Crystal, Symmetry, System, measured, Theory, Result
Pb6S3SeTe2, C2/m, under biaxial strain of -1% in the (100) plane, -, PBE, conduction-band effective mass 0.14 m_0
corundum-type Ga2O3, -, +1.2% strain applied along the [11-20] axis, "Ga2O3 (alpha (corundum, rhombohedral), R-3c): electron mass 0.297 m_e (film, in the basal plane, infrared ellipsometry)", vdW-DF-cx, conduction-band effective mass 0.22 m_0
Cd4P6ICl, C2, -, -, PET-OMat-S (machine-learned potential), ΔHf -0.33 eV/atom
Ac3In, P63/mmc, -, -, r2SCAN, volume per atom 38.6 Å³/atom